Computed values

4H-SiC; r2SCAN; atomic volume 10.3 Å³ per atom [experiment: SiC (R3m): volume = 10.33 Å³/atom (diffraction)]
AgAuInGaO4 in P2/c, No. 13; HSE06; atomic volume 13.3 Å³ per atom
Ca2Hf3N5 in R-3m, No. 166; r2SCAN+rVV10; atomic volume 12.6 Å³ per atom
Cu3Sc4O8 in R-3m; r2SCAN; atomic volume 13.6 Å³ per atom
CsTa3TeSe3S2 in Amm2, No. 38; r2SCAN; atomic volume 28.9 Å³ per atom
PdSnF8 in P-1, No. 2; r2SCAN+rVV10; atomic volume 12.8 Å³ per atom
Li2SrGeO4 in I-42m, No. 121; r2SCAN; atomic volume 11.7 Å³ per atom
La6N5F in C2/c, No. 15; r2SCAN; atomic volume 18.4 Å³ per atom
RbSc13Hf6S32 in P2/m, No. 10; r2SCAN+rVV10; atomic volume 23.2 Å³ per atom
KYSiS4 in P2_1, No. 4; r2SCAN; atomic volume 24.8 Å³ per atom
Bi5GaSi6O21 in P1, No. 1; B3LYP; atomic volume 14.0 Å³ per atom
Rb2AgTbCl6 in Fm-3m; r2SCAN+rVV10; atomic volume 29.6 Å³ per atom
Ho2Ge2O7 pyrogermanate; r2SCAN; atomic volume 12.9 Å³ per atom
BaSr3Ti4O12 in P4/mmm, No. 123; HSE06; atomic volume 12.0 Å³ per atom
MgZnBe2Te4 in I-4, No. 82; r2SCAN; atomic volume 26.6 Å³ per atom
SrCuP in P6_3/mmc, No. 194; r2SCAN+rVV10; atomic volume 20.4 Å³ per atom